According to PBE+D3(BJ), an isolated sheet of VSSe (bilayer, parallel stacking, Se over S) has a length of lattice vector a of 3.223 Å, a ⟨dNN⟩ of 2.386 Å, a z_max − z_min of the atomic positions of 9.512 Å and a centre-to-centre interlayer spacing of 6.448 Å.
At the DFT (r2SCAN) level, Zn2Al2Ni3Mn in P4mm (superlattice, 2/2 stacking) shows a N(E) within ~0.4 eV of EF of 0.451 states/eV per atom, a spin polarization around the Fermi energy of -9.66 % and a maximum atom-resolved spin moment of 3.110 Bohr magnetons.
At the r2SCAN+rVV10 level, an isolated sheet of InSe shows an electron affinity (EA) of 4.21 eV.
At the CHGNet 0.3.0 (machine-learned potential) level, ordered BaTe0.5Se0.5 in P4/mmm (superlattice, 1/1 stacking) shows a cell volume per atom of 40.9 Å³ per atom.
At the DFT (PBEsol) level, AlCuPtAg in P4/mmm (superlattice, 1/1 stacking) shows a N(E) within ~0.4 eV of EF of 0.292 states/eV per atom.
Experimentally, LaBr3 (P63/m) has a volume of 30.98 Å³/atom (diffraction). At the MACE-MPA-0 (machine-learned potential) level, hexagonal LaBr3 in P63/m shows a cell volume per atom of 32.4 Å³ per atom.
According to PET-OMAD-S (machine-learned potential), IrPd in P-6m2 (superlattice, 1/1 stacking) has an enthalpy of formation of 0.15 eV/atom.
At the DFT (PBE) level, Cs4LiAgBi2 in Amm2 (2 + 2 superlattice) shows a mean Li–neighbor distance (2 nearest neighbors) of 2.774 Å.
According to PET-OMat-S (machine-learned potential), VZrHfN3 in P3m1 has a cell volume per atom of 11.0 Å³ per atom.
According to PBE+D3(BJ), ordered MoTe0.5S0.5Se in R3m (superlattice, 2/2 stacking) has a cell volume per atom of 20.1 Å³ per atom.
When Au (Fm-3m) is measured, the volume is 16.96 Å³/atom (diffraction). At the DFT (PBEsol) level, 4H-Au in P63/mmc shows a cell volume per atom of 17.0 Å³ per atom.
At the hybrid DFT (HSE06) level, FeMnPb4Se4Te2 in P3m1 (superlattice, 1/1 stacking) shows a computed energy band gap of 0.00 eV.
According to DFT (PBEsol), Nb2CN in R-3m has a N(E) within ~0.4 eV of EF of 0.438 states/eV per atom.
According to DFT (LDA), an isolated sheet of WSe2 (bilayer, parallel stacking, Se over W) has an adhesion energy between the two layers of 0.200 J m⁻².
In experiments on RbBr (rock salt, Fm-3m), the band gap is 7.2 eV (mostly low-temperature values). According to DFT (PBE), CsCl-type RbBr has a computed energy band gap of 3.92 eV.
In the lab, ZrN (Fm-3m) shows a volume of 11.99 Å³/atom (diffraction). At the SevenNet-l3i5 (machine-learned potential) level, ZrN in P63/mmc shows a cell volume per atom of 12.8 Å³ per atom.
According to DFT (PBEsol), Co4Fe2ZnAl in P4/mmm (superlattice, 1/1 stacking) has a net magnetic moment μ of 1.15 μB per atom.
According to PBE+D3(BJ), a sheet of Bi2SSe2 (two layers, parallel, Se over Se) has an ionisation energy of 5.72 eV.
At the GFN1-xTB (tight binding) level, WMoSe2S2 in P-6m2 (4 + 4 superlattice) shows an incompressibility of 55 GPa.
According to DFT (PBE), Al3Ga3P2As4 in P-4m2 (1 + 1 superlattice) has an enthalpy of formation of -0.44 eV/atom.
According to DFT (PBE), ordered Zn0.5Cd0.5Te in P-4m2 has a computed energy band gap of 0.93 eV.
According to DFT (LDA), ordered GeS0.25Se0.75 in Pm has a hole conductivity effective mass (directional harmonic mean) of 0.528 m_0.
According to PBE+D3, an isolated sheet of GaS (bilayer, one layer rotated by 180°, S directly above S) has an ionisation energy of 5.88 eV.
At the r2SCAN+rVV10 level, Ni2RuPdGe2Si2 in Pm (superlattice, 2/2 stacking) shows an enthalpy of formation of -0.43 eV/atom.
At the DFT (LDA) level, ordered Be4CuMg0.5Cd0.5 in P-4m2 (superlattice, 1/1 stacking) (remark: doubtful) shows a N(E) within ~0.4 eV of EF of 0.174 states/eV per atom.
According to PET-OMAD-S (machine-learned potential), NbWMo6 in Pmmm (1 + 1 superlattice) has an incompressibility of 250 GPa.
At the DFT (r2SCAN) level, hcp Nb in P63/mmc shows a N(E) within ~0.4 eV of EF of 1.305 states/eV per atom.
According to r2SCAN+rVV10, ordered Hf0.5Ti0.5Si in Cmmm has a N(E) within ~0.4 eV of EF of 0.515 states/eV per atom.
According to DFT (PBEsol), Ni3Co3RuFe in P-4m2 (superlattice, 1/1 stacking) has a computed energy band gap of 0.00 eV.
At the PBE+D3(BJ) level, an isolated sheet of BiScSe2Te (2L, θ = 180°, Te atop Sc) (remark: doubtful) shows an electron affinity (EA) of 6.02 eV.
Experimentally, AlAgTe2 (I-42d) has a volume of 29.31 Å³/atom (diffraction). According to DFT (PBEsol), AlAgTe2 in P3m1 has a cell volume per atom of 30.3 Å³ per atom.
At the PET-MAD-S 1.6 (machine-learned potential) level, La3Pb in Pm-3m shows an enthalpy of formation of -0.47 eV/atom.